Computed values

chalcopyrite CdGeAs2 (I-42d), (110) surface by r²SCAN+rVV10 => E_surf 0.70 J/m²
ordered As2Se1.5S1.5 (#11) by r2SCAN meta-GGA => r2SCAN high-frequency relative permittivity 11.90
Ra3ZnO4 (#167) by TASK => computed TASK lowest direct band gap minus fundamental band gap 0.00 eV
Ti2AlC MAX phase (P63/mmc) by phonons alone in r²SCAN, at 300 K => electron λ_mfp (300 K, r2SCAN, any SOC correction applied) 15.7 nm, phonon-limited electrical resistivity at room temperature (r2SCAN, including any spin-orbit correction) 11.14 micro-ohm cm
La2ReO5 (I4/m), (321) surface by r2SCAN meta-GGA => E_surf 1.03 J/m²
BiTaO4 (Pnna) by r²SCAN+rVV10 => bulk elastic modulus 110 GPa
Ag2CdSiSe3S (#31), temperature: 300 by Boltzmann equation in r²SCAN => κl,avg (300 K, phonon BTE, r2SCAN) 0.62 W/(m K), smallest principal value of the lattice thermal conductivity tensor at room temperature from the Boltzmann transport equation with r²SCAN 0.53 W/(m K), ratio of maximum to minimum directional lattice thermal conductivity at room temperature from the Boltzmann transport equation with the r2SCAN functional 1.41, mean phonon Γ/ω (r2SCAN, 300 K) 5.7 %, proportion of the phonon thermal conductivity due to interband tunnelling at room temperature in r2SCAN 18.2 %
MnAl2O4 spinel by Boltzmann equation in r²SCAN+U (remark: without scattering by spins) => κL,max/κL,min at room temperature from the r²SCAN+U phonon BTE 1.00, lowest directional κL at room temperature (r2SCAN+U, phonon BTE) 18.79 W/(m K), average lattice thermal conductivity at room temperature from the Boltzmann transport equation with r2SCAN+U 18.79 W/(m K), average κ_lat (r2SCAN+U, 300 K, grain size 20 nm) 6.52 W/(m K)
BeSiP2 (#122) by r2SCAN meta-GGA => aa component of the lattice thermal conductivity tensor at room temperature (BTE with r2SCAN force constants) 123.86 W/(m K), lattice thermal conductivity along the b axis at room temperature (BTE, r2SCAN) 123.86 W/(m K), lattice thermal conductivity along [001] at room temperature obtained by solving the BTE with r2SCAN force constants 131.07 W/(m K), κ-weighted median phonon MFP (r2SCAN, BTE, 300 K) 633.4 nm, isotropic average of the lattice thermal conductivity tensor at room temperature without isotopic disorder (phonon Boltzmann equation, r2SCAN meta-GGA) 128.56 W/(m K), four-phonon contribution to the total scattering rate of heat-carrying phonons at room temperature (BTE, r2SCAN) 5.2 %
LiBeP (#129) by ensemble Monte Carlo (on r²SCAN's valleys corrected by HSE06) => average electron transit velocity for the first 50 nm traveled in a 100 kV/cm field 1.60 10⁷ cm/s, electron vd (100 kV/cm) 1.70 10⁷ cm/s
NaGaTe2 (I4/mcm) by AMSET without the carriers' screening of phonons (r²SCAN's bands fitted to HSE06's, with spin-orbit coupling) => AMSET electron drift mobility at T = 600 K 52 cm² V⁻¹ s⁻¹, maximum n-type power factor at 600 K (AMSET) 4.2 μW/(cm K²), n-type Seebeck coefficient S (10¹⁹ cm⁻³, 600 K, AMSET) -211 uV/K, ZT at optimal n-type doping (T = 600 K, assumed κL) 0.20, μe (AMSET, 600 K, second-best axis) 50 cm² V⁻¹ s⁻¹, polar optical phonon scattering rate of electrons in the pure crystal at 600 K 140.7 per ps
Zr2GaN (#194) by phonons alone in r²SCAN, at 300 K => electron λ_mfp (300 K, r2SCAN, any SOC correction applied) 6.5 nm, intrinsic (phonon-limited) resistivity ρ at room temperature 29.41 micro-ohm cm
Pb2YSbO6 (#15) by r²SCAN+rVV10 with the gap of HSE06, with independent particles => film k at 365 nm 0.00, optical constant n of the film at a wavelength of 365 nm 2.47
chalcopyrite LiGaSe2 by r²SCAN's bands fitted to HSE06's (with spin-orbit coupling) => bandgap of the input band structure (HSE06 with SOC) 3.14 eV
ordered MgSe0.75S0.25 (#25) by Boltzmann equation in r²SCAN+rVV10 => relative coherence contribution to the lattice thermal conductivity at room temperature (BTE, r2SCAN) 0.77 %, ratio of maximum to minimum directional lattice thermal conductivity at room temperature from the Boltzmann transport equation with the r2SCAN functional 1.30, smallest principal value of the lattice thermal conductivity tensor at room temperature from the Boltzmann transport equation with r²SCAN 13.19 W/(m K), mean phonon Γ/ω at room temperature (r2SCAN BTE) 0.74 %, r²SCAN+rVV10 κl,avg at room temperature 14.72 W/(m K)
ZrFeCo (#74) by r2SCAN meta-GGA => calculated density 7.89 g cm⁻³, formation energy with respect to competing phases 47 meV per atom, atomization energy per atom 5.24 eV atom⁻¹, DOS at the Fermi level 0.73 per eV per atom
ordered Hg0.5Cd0.25Zn0.25S (#121) by r²SCAN+rVV10 => highest AO figure of merit for longitudinal acoustic waves 29.95 10⁻¹⁵ s³/kg, max. Brillouin FOM (n⁷p²/ρv) 176 10⁻⁹ m² s/kg, pressure derivative of the average refractive index (dn/dP) -9.27 10⁻³ per GPa, maximum stress-optic constant C 44.41 per TPa
cubic Sc2O3 by HSE06 hybrid DFT => E_f -3.74 eV atom⁻¹ [measured: formation enthalpy = -1906.7 kJ/mol, or -3.9523 eV/atom (298 K)]
Ca2Cr2O5 (Ima2) by r²SCAN+U => computed bandgap energy 1.10 eV
BiRuTe (#14) by r2SCAN meta-GGA => bulk elastic modulus 107 GPa
ZnMnSi2O6 (C2/c) by r²SCAN, with HSE06's ε∞ => highest Γ-point phonon frequency including LO–TO splitting 1112 cm^-1, zero-frequency birefringence 0.791
Sc2V3O8 (C2/m) by r2SCAN meta-GGA => E_f -3.12 eV atom⁻¹
tsumoite (BiTe) by r²SCAN+D4 => atomic volume 35.3 Å³ per atom [measured: volume = 33.89 Å³/atom (diffraction)]
Sc3Tc (#194) by r2SCAN meta-GGA => net spin moment 0.00 μB per atom
CaPd3Si2 (C2/m) by r2SCAN meta-GGA => calculated density 6.85 g cm⁻³, formation energy with respect to competing phases 25 meV per atom, atomization energy per atom 4.74 eV atom⁻¹, DOS at the Fermi level 0.40 per eV per atom
zincblende SrSe by r²SCAN+rVV10 => shear modulus 3.6 GPa, E-modulus 10.5 GPa
hexagonal antiperovskite Ba3SbN (#194) by the Bethe-Salpeter equation for an X-ray absorption spectrum (on r²SCAN's bands) => BSE-calculated cross-section σ at the first peak of the nitrogen K-edge NEXAFS spectrum 2.07 Mb
In2AlSb3 (#119) by phonons at Γ and the response to a field (r²SCAN+rVV10) => relative permittivity εr (static, AMSET input) 14.6, effective polar optical phonon energy ħω_po 24 meV
Ba2YCu4O8 (Cmmm) by r²SCAN, with independent particles => film k at 365 nm 0.58, optical constant n of the film at a wavelength of 365 nm 1.53
Na3Sr2TaO6 (#12) by PBE0 => computed direct gap Eg^dir 5.99 eV, calculated density 5.03 g cm⁻³, formation energy with respect to competing phases 14 meV per atom
AgGa5S8 (#81) by HSE06 hybrid DFT => E_f -0.72 eV atom⁻¹
Mg3SbN (Pm-3m) by an optimally tuned hybrid (PBE-based) => tuned short-range exact-exchange mixing parameter 27.9 %, Wannier spread Ω of the orbital used for tuning 3.37 Å²